Calculated properties

[r2SCAN meta-GGA] AlBi4Cs4Ga (120) in P2_1/m, monoclinic: surface energy = 0.27 J/m2
[r2SCAN+U] FeVO4 in Cmcm: largest atomic moment = 3.99 μB, magnetisation = 0.00 T, lead of parallel spins over the best other order = -23 meV per magnetic atom [lab value: FeVO4 (P-1): ordered moment = 4.51 μB (for Fe, the largest of three sites, along the ellipse's major axis, at 2 K, by neutron diffraction)]